Simulation summary

Crystal, Space group, System, observed, Theory, Remark, Result
ordered Mg0.5Cd0.5Se, P3m1, -, -, DFT-LDA, -, frequency of the lowest Γ-point optical mode (negative values denote imaginary frequencies) 41.95 cm-1
TaWSi2, R-3m, -, -, PET-OMAD-S (machine-learned potential), doubtful: it relaxed to a cell whose proportions differ from the given one's by over 8%, volume per atom 15.9 Å³ per atom
ordered Hf0.75Ti0.25O2, P-4m2, -, -, DFT (PBE), -, volume per atom 11.1 Å³ per atom
YSc2Ga2N5, Imm2, on the lattice of YSc2In2N5, -, AM05, -, CBM effective mass 0.15 mₑ
Ag2YTe2F, Cmmm, -, -, DFT (PBEsol), -, density of states N(E) averaged over approximately EF ± 0.2 eV 0.222 states/eV per atom
TaSi4C5, P3m1, -, -, PET-OMat-S (machine-learned potential), -, frequency of the lowest Γ-point optical mode (negative values denote imaginary frequencies) 77.89 cm-1
alpha-argentic fluoride, Pbca, +2% (001) biaxial strain, -, DFT-LDA, -, density of states N(E) averaged over approximately EF ± 0.4 eV 0.515 states/eV per atom
ordered W0.75Mo0.25Se2, Pmm2, -, -, GLLB-SC, doubtful, CBM effective mass 0.71 mₑ
Ta3TiVC5, I4mm, under uniaxial strain of +0.75% in the [001] direction, -, DFT (PBE), -, density of states N(E) averaged over approximately EF ± 0.2 eV 0.412 states/eV per atom; energy relative to the unstrained structure 1.107 meV per atom; uniaxial tensile stress (negative in compression) 4.441 GPa
Ga2AlP3, P-3m1, -, -, GFN1-xTB (tight binding), -, volume per atom 18.1 Å³ per atom
Mo2VN3, Cmc2_1, -, -, MACE-MPA-0 (machine-learned potential), -, formation energy from the elements -0.57 eV/atom
MnGa4, Im-3m, -, "a = 5.596 Å (cubic PtHg4 type, 300 K, powder X-ray diffraction)", DFT (PBE), -, lattice parameter a 5.617 Å; crystal density 6.257 g cm⁻³; mean distance to the closest neighbouring atom 2.432 Å
Zr2InS3, P-3m1, -, -, PET-OMat-S (machine-learned potential), without LO-TO splitting, top zone-centre optical mode 364 cm-1
MnNi2Sb, P4/mmm, P4/mmm order with 33% unlike pairs, MnNi2Sb (Fm-3m): saturation moment per atom = 0.8175 μB (low-temperature magnetization), DFT-LDA, -, magnetic moment 0.93 Bohr magnetons per atom
ordered Zr0.25Ti0.75O2, C222, "uniaxial ε_[001] = +3%, ε⊥ = 0", -, GFN1-xTB (tight binding), -, energy relative to the unstrained structure 6.978 meV per atom; uniaxial tensile stress (negative in compression) 6.624 GPa
RuIrO4, Cmmm, -2.25% (100) biaxial strain, -, vdW-DF2, -, density of states N(E) averaged over approximately EF ± 0.2 eV 0.508 states/eV per atom; energy relative to the unstrained structure 21.75 meV per atom; average in-plane stress (σxx + σyy)/2 (tensile > 0) -14.27 GPa
eta-W6Ni6C, -, -, -, DFT (PBE), -, largest atomic spin magnetic moment 0.000 μB
LuFeBC, P4mm, -, -, DFT (PBEsol), -, magnetic moment 0.36 Bohr magnetons per atom
RbLiMgF4, P4/mmm, under 8 GPa pressure, -, SevenNet-l3i5+D3(BJ) (machine-learned potential), -, volume per atom 13.1 Å³ per atom
CsPbBrCl2, P4/mmm, -2% biaxial strain in the (100) plane, -, GLLB-SC, -, CBM effective mass 0.24 mₑ
ordered Zr0.5Ti0.5Te2, Cmc2_1, -, -, vdW-DF-C09, -, density of states N(E) averaged over approximately EF ± 0.4 eV 0.625 states/eV per atom
nickel monosilicide (NiSi), Pmmn, -, "NiSi (Pnma): highest zone-centre phonon = 398 cm⁻¹ (film, Raman scattering at room temperature)", DFT-LDA, without LO-TO splitting, top zone-centre optical mode 429 cm-1
Sr2MgWO6, Fm-3m, +3.6% biaxial strain in the (001) plane, -, DFT (PBEsol), -, volume per atom 12.9 Å³ per atom
Ge2SeTe, -, sheet, -, DFT-LDA, -, orientationally averaged effective hole mass (harmonic average) 0.082 mₑ